DFT results

Task: estimate the DFT-HSE06 result for CaCu2O4 (space group I41/a).
Answer: computed minimum direct energy gap 2.311 eV

Q: What does evGW0@r2SCAN give for spinel CdAl2O4 ([110]–[001] shear strain: +3%)?
A: The computed minimum direct energy gap is 5.027 eV.

Task: estimate the DSH result for C2F4 (space group P21/c).
Answer: computed minimum direct energy gap 9.923 eV

Q: What does DFT-PBEsol give for monoclinic CaZn2PI3 (space group Pm, monoclinic)?
A: The computed minimum direct energy gap is 2.321 eV.

Q: What does DFT-HSE06 give for cubic LiTaIrIn (space group F-43m, cubic)?
A: The computed minimum direct energy gap is 1.974 eV.

Task: estimate the DSH result for beta-GaSe (space group P6_3/mmc, hexagonal) (at 2 GPa).
Answer: computed minimum direct energy gap 2.248 eV
When GaSe (P63/mmc) at ambient pressure is measured, the smallest direct gap is 1.97 eV (powder, diffuse reflectance).

Task: estimate the HSE06+D3(BJ) result for trigonal SiAsH (space group P3m1, trigonal).
Answer: computed minimum direct energy gap 3.746 eV

Task: estimate the DFT-HSE06 result for monoclinic Cu3PSSe3 (space group Cm, monoclinic).
Answer: computed minimum direct energy gap 1.504 eV and orientationally averaged effective hole mass (harmonic average) 0.365 m0

Task: estimate the DFT-HSE06 result for orthorhombic CsMgAgS2 (space group Cmme, orthorhombic) ((010)-plane biaxial strain: -3%).
Answer: computed minimum direct energy gap 3.225 eV, ΔE vs. the undeformed cell 8.005 meV/atom and mean biaxial stress (tension positive) -1.587 GPa

Task: estimate the HSE06+D3 result for rhombohedral Sr2TeBr2 (space group R-3m, rhombohedral) (+2.25% strain along [0001], no Poisson relaxation).
Answer: computed minimum direct energy gap 3.995 eV, ΔE vs. the undeformed cell 0.648 meV/atom and applied uniaxial stress (σ > 0 for tension) 0.294 GPa

Q: What does DFT-HSE06 give for h-MgO (at 8 GPa)?
A: The computed minimum direct energy gap is 5.367 eV.
As measured, MgO (Fm-3m) at ambient pressure has a band gap of 7.6 eV.

Task: estimate the HISS result for tetragonal CuBS2 (space group I-42d, tetragonal) (uniaxial strain ε = +0.5% along [110]).
Answer: computed minimum direct energy gap 3.211 eV
As measured, unstrained CuBS2 (I-42d) has a band gap of 3.61 eV (powder, UV-Vis diffuse reflectance).

Q: What does DD-PBE0 give for orthorhombic LuGa2N3 (space group Imm2, orthorhombic) (at the lattice parameters of LuAl2N3)?
A: The computed minimum direct energy gap is 3.389 eV.

Q: What does DFT-r2SCAN give for monoclinic Li2BiSbTe4 (space group P2/m, monoclinic)?
A: The computed minimum direct energy gap is 1.181 eV.

Task: estimate the DFT-HSE06 result for rhombohedral MgGeO3 (space group R32, rhombohedral) (at the lattice parameters of MgSiO3).
Answer: computed minimum direct energy gap 6.261 eV
In experiments on unstrained MgGeO3 (Pbca), the optical gap is 5.68 eV (polycrystal, 295 K, diffuse reflectance).

Q: What does DFT (LDA) give for cubic SrCl2 (uniaxial strain ε = -2.4% along [110])?
A: The computed minimum direct energy gap is 5.142 eV.
Experiment gives unstrained SrCl2 (Fm-3m) a band gap of 7.5 eV (Cl K and L2).

Task: estimate the DSH result for orthorhombic ordered Cs0.5Rb0.5LiZnO2 (space group C222, orthorhombic) (uniaxial strain ε = +1% along [001]).
Answer: computed minimum direct energy gap 5.792 eV

Q: What does SCAN give for tetragonal ordered AlP0.8Sb0.2 (space group I-4m2, tetragonal)?
A: The computed minimum direct energy gap is 1.204 eV.

Q: What does M08-SO give for trigonal HfZrPtS6 (space group P3m1, trigonal) ((0001)-plane biaxial strain: +1.5%)?
A: The computed minimum direct energy gap is 4.210 eV.

Q: What does DFT-r2SCAN give for tetragonal SrMg2Sb2 (space group I4/mmm, tetragonal)?
A: The computed minimum direct energy gap is 1.251 eV.

Task: estimate the evGW0@r2SCAN result for tetragonal ZnSnP2 (space group P-4m2, tetragonal) (at 8 GPa).
Answer: computed minimum direct energy gap 1.723 eV
In experiments on ZnSnP2 (chalcopyrite, I-42d), the band gap is 1.45 eV (300 K, direct, undoped).

Q: What does M08-SO give for In3BP4 (space group Amm2)?
A: The computed minimum direct energy gap is 2.438 eV.

Task: estimate the DFT-PBEsol result for zinc-blende GaN (space group F-43m).
Answer: computed minimum direct energy gap 1.740 eV
In the lab, it shows a band gap of 3.3 eV (cubic).

Q: What does DFT-HSE06 give for Cu2GeS3 (space group Imm2) (on the lattice of Cu2GeSe3) (remark: doubtful)?
A: The computed minimum direct energy gap is 0.251 eV.
In the lab, unstrained Cu2GeS3 (Cc) shows a band gap of 1.65 eV (powder, 295 K, quantum-efficiency edge).

Q: What does r2SCANh give for triclinic ordered BaSrTiTe3.5Se0.5 (space group P1, triclinic)?
A: The computed minimum direct energy gap is 1.776 eV.

Q: What does DFT-PBEsol give for orthorhombic Sr2Bi2O7 (space group Imma, orthorhombic)?
A: The computed minimum direct energy gap is 0.634 eV.

Task: estimate the SCAN0 result for tetragonal ZrPbO4 (space group I-4m2, tetragonal) (at the lattice parameters of ZrSnO4).
Answer: computed minimum direct energy gap 4.987 eV

Q: What does DFT-HSE06 give for tetragonal ordered Sc0.25In0.25Al0.5N (space group P-4m2, tetragonal) ((100) plane strained biaxially by +2.4%, remaining dimensions unchanged)?
A: The computed minimum direct energy gap is 2.813 eV.

Task: estimate the r2SCANh+SOC result for orthorhombic AgSi2P3 (space group Imm2, orthorhombic).
Answer: computed minimum direct energy gap 0.450 eV

Task: estimate the evGW0@r2SCAN result for monoclinic Ag2MgGeSe2Te2 (space group C2, monoclinic).
Answer: computed minimum direct energy gap 1.028 eV

Q: What does DFT-HSE06 give for rhombohedral NaBiTe2 (space group R3m, rhombohedral)?
A: The computed minimum direct energy gap is 1.877 eV.

Task: estimate the RS-DDH result for tetragonal Mg5ZnO6 (space group P4/mmm, tetragonal) ((001) plane strained biaxially by +3%, remaining dimensions unchanged).
Answer: computed minimum direct energy gap 6.015 eV